Computed values

At the r2SCAN+rVV10 level, UO2Br2 (Pnma) shows a total magnetic moment per atom of 0.00 μ_B/atom.

At the DFT-r2SCAN level, Tl(PF6)Ar2 (P-3m1) shows a D_calc of 3.42 g/cc, a signed distance to the hull of all other phases (positive above) of 20 meV atom⁻¹ and a cohesive energy (E_coh) of 3.23 eV/atom.

According to DFT-HSE06, RbGd3O4F2 (P21/m) has a formation enthalpy of -3.42 eV/atom.

According to r2SCAN+rVV10, pyrite-type stannic oxide has a volume of 11.0 Å3/atom. As measured, SnO2 (P42/mnm) has a volume of 11.91 Å³/atom (diffraction).

At the r2SCAN+rVV10 level, cubic thallous iodide shows a calculated minimum direct band gap of 2.35 eV. As measured, TlI (Cmcm) has a band gap of 2.8 eV.

According to PBEsol+U+V (U and V by linear response), Cs2BeMn2Te4 (P42/nnm) (element: Mn) has an energy gap at the PBEsol+U+V level of 2.23 eV.

At the DFT-HSE06 level, Ru2SnGe2 (P-4c2) shows a calculated minimum direct band gap of 0.81 eV.

According to DFT-r2SCAN, SrMg2Rh3 (P6/mmm) has a formation enthalpy of -0.27 eV/atom.

At the DFT-r2SCAN level, CaNiH3 (Pm-3m) shows a total magnetic moment per atom of 0.00 μ_B/atom.

At the DFT-r2SCAN level, sodium orthotantalate (C2/c) shows a formation enthalpy of -2.52 eV/atom.

At the DFT-r2SCAN level, LaPtAl (Pbcm) shows a D_calc of 9.01 g/cc, a cohesive energy (E_coh) of 5.47 eV/atom and a DOS(E_F) of 0.614 per eV per atom.

At the DFT-r2SCAN level, SrMn2AsF3 (I-4m2) shows an E(trial's own order) − E(lowest order found, collinear or not) of 9.8 meV per magnetic atom, a non-collinear energy gain ΔE at fixed cell and atomic positions of 0.0 meV per magnetic atom, an E(lowest collinear) − E(noncollinear) of 0.0 meV per magnetic atom, a noncoplanar stabilization energy relative to the most stable coplanar or collinear spin configuration of 0.0 meV per magnetic atom, an energy of the FM state above the lowest magnetic order (collinear or noncollinear) of 353 meV per magnetic atom and a magnetization allowing for noncollinear spins of 0.00 T.